DFT results

Calculations on OsTlBr6 in R-3m (on the lattice of OsTlCl6) with HLE17 yield a net magnetic moment μ of 0.00 Bohr magnetons per atom.
Calculations on Pt2CoSc3 in P4/mmm, tetragonal with TPSS yield a net magnetic moment μ of 0.13 Bohr magnetons per atom.
Calculations on TaRhCoPt in Pmmm (+0.5% uniaxial strain along [001]) with r2SCAN-L yield a net magnetic moment μ of 0.21 Bohr magnetons per atom.
Calculations on VW2S4Se2 in P3m1, trigonal (ferromagnetically ordered) with rev-vdW-DF2 yield a net magnetic moment μ of 0.09 Bohr magnetons per atom.
Calculations on Fe3Sn in P63/mmc with r²SCAN yield a net magnetic moment μ of 1.99 Bohr magnetons per atom. Measurements on it find a saturation moment per atom of 1.7 μB (single crystal, 2 K, SQUID magnetometry).
With HSE06, we obtain for HfVS3Te in P3m1 (+3% biaxial strain in the (0001) plane) (remark: doubtful: the k-mesh, or the interpolation on it, may be too coarse) a net magnetic moment μ of 0.24 Bohr magnetons per atom.
With PBEsol, we obtain for MnCr2TiSe6 in R3 a net magnetic moment μ of 0.10 Bohr magnetons per atom.
Calculations on V2SnS5Te in P3m1, trigonal with PBEsol+SOC yield a net magnetic moment μ of 0.16 Bohr magnetons per atom.